When monoclinic Zn<sub>2</sub>HgCd<sub>2</sub>Se<sub>4</sub>S (space group Cm, monoclinic) is calculated with PET-OMAD-S (machine-learned potential), the volume is 25.0 Å³/atom.
In the lab, FeO (Fm-3m) shows a volume of 10.12 Å³/atom (298 K, diffraction). When FeO (space group Fm-3m) is calculated with DFT-PBE, the volume is 10.0 Å³/atom.